Calculated properties

crystal & space group & case & method & volume per atom [A^3/atom] & lab value \\
\hline
α-AuO$_2$F$_6$ & - & P = 3 GPa & CHGNet 0.3.0+D3(BJ) (machine-learned potential) & 12.6 & AuO2F6 (P-1) at ambient pressure: volume = 13.27 Å³/atom (diffraction) \\
Al$_2$PAs & P$\bar{4}$m2 & - & PBEsol+D3 & 21.4 & - \\
kesterite-type Li$_2$CuPS$_4$ & - & - & LDA & 17.7 & - \\
Ca$_2$PdO$_4$ & Cmmm & - & B3LYP+SOC & 14.6 & - \\
PtNi$_2$Ga$_3$ & P4/mmm & - & r2SCAN+rVV10 & 12.7 & - \\
Ba2SrNP & P4/mmm & - & optPBE-vdW & 29.8 & - \\
Sr$_2$GeO$_4$ & P2$_1$/m & P = 6 GPa & r2SCAN & 14.4 & - \\
BaMg3Se4 & P63/mmc & - & BEEF-vdW & 24.5 & - \\